- Zn5SeTe4 in R3m: DFT (LDA) hole effective mass (harmonic mean over directions) 0.200 mₑ
- soda niter (sodium nitrate): SevenNet-0 (machine-learned potential) volume per atom 13.0 A^3/atom [observed: volume = 12.50 Å³/atom (diffraction)]
- AuTlAsCl in P3m1, at 3 GPa: DFT (LDA) (remark: doubtful) mean carrier speed at the Fermi energy 3.034 10⁵ m/s
- magnesium diphosphate in C2/m, at the lattice parameters of Mg2As2O7: HSE06@PBE calculated band-gap energy 6.76 eV